Calculated properties

r²SCAN run on Cu2MgThSe4 in No. 164 finished: calculated density = 6.23 g/cm^3, decomposition energy ΔEd (compound minus competing phases) = 176 meV atom⁻¹, E_coh = 4.22 eV/atom, DOS at the Fermi level = 0.15 per eV per atom
r2SCAN+rVV10 run on ZnAsSe3 in No. 148 finished: maximum eigenvalue of the hole effective-mass tensor = 9.62 m0, vertical energy spacing from the valence band edge to the next band below = 0.54 eV, smallest splitting between the lowest and next conduction bands near the conduction band minimum = 0.34 eV, closest approach in energy of the top valence band to the next lower band around the VBM = 0.00 eV, hole effective mass averaged in the layer plane = 0.57 m0
r²SCAN run on LaRu2As2 in I4/mmm finished: volume per atom = 19 Å³/atom
r²SCAN run on cotunnite-type SnCl2 finished: volume per atom = 28 Å³/atom; vs measured: volume = 26.49 Å³/atom (diffraction)
HSE06 run on Ba2Mg(BO3)2 in No. 166 finished: net spin moment = 0.0 μB per atom
r2SCAN+rVV10 run on Pt3Tl2Pb in No. 191 finished: largest principal plasma frequency = 7.69 eV, plasma frequency spread Δωp (max − min) = 3.73 eV
r²SCAN run on SrGaAl in No. 194 finished: volume per atom = 27 Å³/atom
r²SCAN run on Te6O11Cl2 in No. 4 finished: clamped-ion dielectric permittivity ε(∞) = 4.60
r2SCAN+rVV10 run on LiGaSn2 in No. 74 finished: calculated density = 5.33 g/cm^3, decomposition energy ΔEd (compound minus competing phases) = 42 meV atom⁻¹, E_coh = 3.09 eV/atom, DOS at the Fermi level = 0.05 per eV per atom
r²SCAN run on Li2InGa in No. 216 finished: net spin moment = 0.0 μB per atom
r²SCAN run on Ba2AgO3(OH) in No. 8 finished: volume per atom = 17 Å³/atom
r²SCAN run on hexagonal YPdAl finished: calculated density = 6.19 g/cm^3, decomposition energy ΔEd (compound minus competing phases) = 16 meV atom⁻¹, E_coh = 4.84 eV/atom, DOS at the Fermi level = 0.66 per eV per atom
r2SCAN+rVV10, from the optical spectrum run on BaMgIn3 in I-4m2 finished: plasma frequency ωp of the free electrons = 3.93 eV
r2SCAN+rVV10 run on LuRh in Pm-3m finished: energy width of the hyperbolic regime = 0.00 eV, C*ab = 29, L* colour parameter = 77, colour coordinate a* = -5, CIELAB b* = 29, lowest plasma energy ħω_p over all polarisations = 5.05 eV
r2SCAN+rVV10 run on CsMnP in P4/nmm (remark: or more) finished: maximum eigenvalue of the hole effective-mass tensor = 50 m0
r²SCAN run on LiIr in No. 187 finished: calculated density = 12.48 g/cm^3, decomposition energy ΔEd (compound minus competing phases) = 24 meV atom⁻¹, E_coh = 4.61 eV/atom, DOS at the Fermi level = 0.54 per eV per atom